crystal	symmetry	case	theory	calculated smallest direct gap [eV]	measured
HfSSe	P3m1	-	GW (G0W0@PBE)	2.442	-
ordered AlSe0.75S0.25	P3m1, trigonal	-	HSE06@PBE	3.047	-
AlZnScO4	R3m, rhombohedral	+2% biaxial strain in the (0001) plane, other dimensions held	hybrid DFT (HSE06)	4.939	-
SnZnO3	C2/m, monoclinic	-	DFT (PBE)	0.781	SnZnO3 (R-3): band gap 3.7 eV (powder, optical absorption)
ordered Cd0.25Zn0.75S	Pm, monoclinic	-	PBE0@PBE	3.695	Cd0.25Zn0.75S (alloy, P63mc): band gap 3.2 eV (film, optical absorption)
SnSiGe2	I-42d	+1.5% biaxial strain in the (001) plane	HSE06@PBE	0.794	-
LiAgP2S6	C2	-1% biaxial strain in the (010) plane	HSE06@PBE	2.526	-
TiSi4C5	R3m, rhombohedral	-	DFT (PBE)	1.447	-
Al6N5P	Cm, monoclinic	-	PBEsol+D3	0.666	-
ordered Sn0.125Ge0.125Si0.75	R3m, rhombohedral	at 3 GPa	hybrid DFT (HSE06)	0.779	-
1T-HfSe2	P-3m1	-	rev-vdW-DF2	1.497	smallest direct gap 2.02 eV (1T, reflectivity)
YH3O3	P6_3, hexagonal	-	B3LYP	6.302	-
ordered AlP0.5As0.5	R3m, rhombohedral	+3.6% biaxial strain in the (0001) plane	PBE0	2.916	-
β-Mg2P2O7	-	-0.8% biaxial strain in the (001) plane	PBE+D3(BJ)	5.765	-
CdNa6I8	Fm-3m, cubic	-	revPBE	2.753	-
high quartz (SiO2)	-	+2.4% biaxial strain in the (0001) plane, other dimensions held	HSE06@PBE	7.499	unstrained SiO2 (P42/mnm): optical gap 8.75 eV (single crystal, 290 K, optical absorption threshold)